| crystal | symmetry | case | method | result | lab value |
|---|---|---|---|---|---|
| SnGeTi2O8 | #143 | at a pressure of 6 GPa | r2SCAN | length of lattice vector a 5.062 angstrom; lattice constant c 9.758 angstrom; density 3.183 g/cm^3; mean nearest-neighbour (NN) spacing 1.769 angstrom; shortest O–neighbor distance in the first coordination shell 1.701 angstrom; largest O–ligand distance in the first coordination shell 1.927 angstrom | - |
| ordered Sn0.5Si0.5O2 | #82 | - | PBEsol | length of lattice vector a 5.260 angstrom; lattice constant c 7.750 angstrom; density 3.265 g/cm^3; mean nearest-neighbour (NN) spacing 1.686 angstrom; shortest O–neighbor distance in the first coordination shell 1.635 angstrom; largest O–ligand distance in the first coordination shell 1.635 angstrom | - |
| ordered TiGe0.5Si1.5 | #21 | - | PBE | length of lattice vector a 4.870 angstrom; lattice parameter b 8.642 angstrom; lattice constant c 8.375 angstrom; density 4.760 g/cm^3; mean nearest-neighbour (NN) spacing 2.569 angstrom; shortest Ge–neighbor distance in the first coordination shell 2.575 angstrom | - |
| Mg7MnAs4 | P-42m | at 1 GPa | PBE | length of lattice vector a 6.208 angstrom; lattice constant c 7.036 angstrom; density 3.214 g/cm^3; mean nearest-neighbour (NN) spacing 2.625 angstrom; shortest Mn–neighbor distance in the first coordination shell 2.473 angstrom; largest Mn–ligand distance in the first coordination shell 2.473 angstrom | - |
| LiNbO3 (lithium niobium oxide) | #9 | at a pressure of 12 GPa | PBEsol | length of lattice vector a 8.623 angstrom; lattice parameter b 4.978 angstrom; lattice constant c 5.336 angstrom; density 5.089 g/cm^3; mean nearest-neighbour (NN) spacing 1.886 angstrom | LiNbO3 (R3c) at ambient pressure: density 4.64 g/cm³ (298 K) |
| TiVCl6 (titanium vanadium chloride) | #162 | - | PBE+D3(BJ) | length of lattice vector a 6.138 angstrom; lattice constant c 5.751 angstrom; density 2.757 g/cm^3; mean nearest-neighbour (NN) spacing 2.378 angstrom; shortest Ti–neighbor distance in the first coordination shell 2.376 angstrom; largest Ti–ligand distance in the first coordination shell 2.376 angstrom | - |
| InAlSb2 | P-4m2 | - | r2SCAN | length of lattice vector a 4.499 angstrom; lattice constant c 6.368 angstrom; density 4.965 g/cm^3; mean nearest-neighbour (NN) spacing 2.726 angstrom; shortest In–neighbor distance in the first coordination shell 2.819 angstrom; largest In–ligand distance in the first coordination shell 2.819 angstrom | - |
| KLi2FeO3 (potassium lithium iron oxide) | #63 | - | PBE+U | length of lattice vector a 8.772 angstrom; lattice parameter b 6.542 angstrom; lattice constant c 6.109 angstrom | - |
| CoNiAl2 intermetallic | #123 | - | PBEsol | length of lattice vector a 2.827 angstrom; lattice constant c 5.755 angstrom; density 6.194 g/cm^3; mean nearest-neighbour (NN) spacing 2.457 angstrom; shortest Co–neighbor distance in the first coordination shell 2.451 angstrom; largest Co–ligand distance in the first coordination shell 2.451 angstrom | - |
| ZrTa2TiSi4 (zirconium tantalum titanium silicide) | #47 | at a pressure of 6 GPa | PBEsol | length of lattice vector a 3.585 angstrom; lattice parameter b 4.484 angstrom; lattice constant c 7.487 angstrom; density 8.461 g/cm^3; mean nearest-neighbour (NN) spacing 2.570 angstrom; shortest Ta–neighbor distance in the first coordination shell 2.571 angstrom | - |
| ordered Ga0.75Al0.25N | #26 | -3% strain applied along the [100] axis | PBE | length of lattice vector a 3.099 angstrom; lattice parameter b 11.16 angstrom; lattice constant c 5.218 angstrom; density 5.375 g/cm^3; mean nearest-neighbour (NN) spacing 1.923 angstrom; shortest N–neighbor distance in the first coordination shell 1.895 angstrom | - |
| HfTaNbN3 (hafnium tantalum niobium nitride) | #44 | at a pressure of 8 GPa | PBEsol | length of lattice vector a 3.082 angstrom; lattice parameter b 4.367 angstrom; lattice constant c 9.400 angstrom; density 12.98 g/cm^3; mean nearest-neighbour (NN) spacing 2.168 angstrom; shortest Hf–neighbor distance in the first coordination shell 2.156 angstrom | - |
| HfZrSe2Te2 | - | 2D sheet, uniaxial ε = -1% along the shortest lattice translation | PBE | length of lattice vector a 3.790 angstrom; lattice parameter b 6.745 angstrom; mean nearest-neighbour (NN) spacing 2.762 angstrom; distance between the outermost atomic planes 3.758 angstrom; shortest Te–neighbor distance in the first coordination shell 2.907 angstrom; largest Te–ligand distance in the first coordination shell 2.908 angstrom | - |
| ordered W0.5Mo0.5O3 | #99 | - | PBEsol | length of lattice vector a 5.304 angstrom; lattice constant c 3.963 angstrom; density 5.596 g/cm^3; mean nearest-neighbour (NN) spacing 1.817 angstrom; shortest O–neighbor distance in the first coordination shell 1.717 angstrom; largest O–ligand distance in the first coordination shell 1.900 angstrom | - |
| Sr4TiV3O12 (strontium titanium vanadium oxide) | #12 | - | PBE+U | length of lattice vector a 5.557 angstrom; lattice parameter b 5.519 angstrom; lattice constant c 15.73 angstrom; β (conventional cell) 90.20 degrees | - |
| Co3Zn2C | P4332 | - | PBE | length of lattice vector a 6.296 angstrom | - |
| WMoTe4 | - | sheet | PBE | length of lattice vector a 3.567 angstrom; lattice parameter b 6.180 angstrom; mean nearest-neighbour (NN) spacing 2.744 angstrom; distance between the outermost atomic planes 3.631 angstrom | - |
| GeSi3 | Cm | - | PBE | length of lattice vector a 10.89 angstrom; lattice parameter b 3.911 angstrom; lattice constant c 12.91 angstrom; density 2.844 g/cm^3; mean nearest-neighbour (NN) spacing 2.378 angstrom; β (conventional cell) 90.77 degrees | - |
| PbGeCSe | R3m | - | rev-vdW-DF2 | length of lattice vector a 3.252 angstrom; lattice constant c 26.21 angstrom; density 7.696 g/cm^3; mean nearest-neighbour (NN) spacing 2.218 angstrom | - |
| MnFeNi2P2 (manganese iron nickel phosphide) | #31 | +1% strain applied along the [100] axis | PBE | length of lattice vector a 3.528 angstrom; lattice parameter b 5.640 angstrom; lattice constant c 6.725 angstrom; density 7.199 g/cm^3; mean nearest-neighbour (NN) spacing 2.214 angstrom; shortest Mn–neighbor distance in the first coordination shell 2.277 angstrom | - |
| Na2NbSbO6 | #146 | - | PBE | length of lattice vector a 5.410 angstrom; lattice constant c 15.99 angstrom; density 4.383 g/cm^3; mean nearest-neighbour (NN) spacing 2.053 angstrom | - |
| TaSiC2 | #186 | - | r2SCAN | length of lattice vector a 3.230 angstrom; lattice constant c 21.74 angstrom; density 7.884 g/cm^3; mean nearest-neighbour (NN) spacing 1.962 angstrom | - |
| InGaAlP3 (indium gallium aluminum phosphide) | #156 | - | PBEsol | length of lattice vector a 3.954 angstrom; lattice constant c 19.41 angstrom; density 3.847 g/cm^3; mean nearest-neighbour (NN) spacing 2.384 angstrom; shortest Ga–neighbor distance in the first coordination shell 2.346 angstrom; largest Ga–ligand distance in the first coordination shell 2.402 angstrom | - |
| Na3AsS4 | #114 | - | PBE | length of lattice vector a 7.098 angstrom; lattice constant c 7.209 angstrom; density 2.489 g/cm^3; mean nearest-neighbour (NN) spacing 2.465 angstrom; shortest As–neighbor distance in the first coordination shell 2.204 angstrom; largest As–ligand distance in the first coordination shell 2.204 angstrom | a = 7.041, c = 7.142 Å (298 K, powder XRD) |
| W3AlC2 | P63/mmc | - | LDA | length of lattice vector a 3.019 angstrom; lattice constant c 18.34 angstrom; density 13.83 g/cm^3; mean nearest-neighbour (NN) spacing 2.209 angstrom; shortest W–neighbor distance in the first coordination shell 2.077 angstrom; largest W–ligand distance in the first coordination shell 2.161 angstrom | - |
| InGaAlN3 | Cmc21 | +0.5% biaxial strain in the (010) plane | PBEsol | length of lattice vector a 3.274 angstrom; lattice parameter b 17.01 angstrom; lattice constant c 5.334 angstrom; density 5.670 g/cm^3; mean nearest-neighbour (NN) spacing 1.939 angstrom; shortest In–neighbor distance in the first coordination shell 2.115 angstrom | - |
| SnGeSi2O8 | #71 | - | PBEsol | length of lattice vector a 5.751 angstrom; lattice parameter b 6.153 angstrom; lattice constant c 6.313 angstrom; density 5.583 g/cm^3; mean nearest-neighbour (NN) spacing 1.826 angstrom | - |
| C54 TiSi2 | - | -1% strain applied along the [001] axis | PBE | length of lattice vector a 4.818 angstrom; lattice parameter b 8.271 angstrom; lattice constant c 8.472 angstrom; density 4.094 g/cm^3; mean nearest-neighbour (NN) spacing 2.525 angstrom; shortest Si–neighbor distance in the first coordination shell 2.518 angstrom | TiSi2 (Fddd): a = 4.8, b = 8.27, c = 8.55 Å (quoted from Rosenkranz and Frommeyer, on the paper's own axes); unstrained TiSi2 (orthorhombic, Fddd): density 3.9 g/cm³ |
| ScCo6P4 | P-6m2 | - | PBE | length of lattice vector a 6.496 angstrom; lattice constant c 3.449 angstrom | - |
| ordered Ge0.6Si0.4 | #166 | under biaxial strain of +1.2% in the (0001) plane | PBEsol | length of lattice vector a 3.984 angstrom; lattice constant c 47.98 angstrom; density 4.140 g/cm^3; mean nearest-neighbour (NN) spacing 2.412 angstrom; shortest Si–neighbor distance in the first coordination shell 2.397 angstrom; largest Si–ligand distance in the first coordination shell 2.427 angstrom | - |
| ordered Na0.5Li2.5P | #156 | under biaxial strain of +2% in the (0001) plane | PBEsol | length of lattice vector a 4.360 angstrom; lattice constant c 7.948 angstrom; density 1.518 g/cm^3; mean nearest-neighbour (NN) spacing 2.530 angstrom; shortest Na–neighbor distance in the first coordination shell 2.673 angstrom; largest Na–ligand distance in the first coordination shell 2.973 angstrom | - |
| Pb2Sn2I7Br | - | 2D sheet | PBE | length of lattice vector a 9.184 angstrom; lattice parameter b 15.92 angstrom; mean nearest-neighbour (NN) spacing 3.171 angstrom; distance between the outermost atomic planes 3.768 angstrom; shortest I–neighbor distance in the first coordination shell 3.216 angstrom; largest I–ligand distance in the first coordination shell 3.278 angstrom | - |